Within G0W0 with spin-orbit coupling, Bi3TaO8 in P-1 is found to have a calculated E_gap of 2.50 eV.
anti-CdI2-type Ti2O was studied in r2SCAN, harmonic, where its lowest zone-centre optical mode frequency calculated with r2SCAN (negative if imaginary) equals 171 1/cm, its highest zone-centre mode frequency from r²SCAN, neglecting LO–TO splitting equals 498 1/cm, its lowest r2SCAN vibrational frequency among modes that double the unit cell (negative for an imaginary mode) equals 133 1/cm, its largest imaginary phonon frequency (r2SCAN, given as negative, 0 if none) equals 0 1/cm, its maximum phonon energy ħω_max (r²SCAN) equals 524 1/cm and its average phonon frequency (r2SCAN) equals 311 1/cm.
W6Mn23 in P1 was studied in r2SCAN meta-GGA, where its calculated E_gap equals 0.00 eV.
VPO5 in P21/m (no spin) was studied in r2SCAN meta-GGA, where its atomic volume equals 13.2 A^3/atom. Experimentally, VPO5 (Pnma) has a volume of 11.87 Å³/atom (diffraction).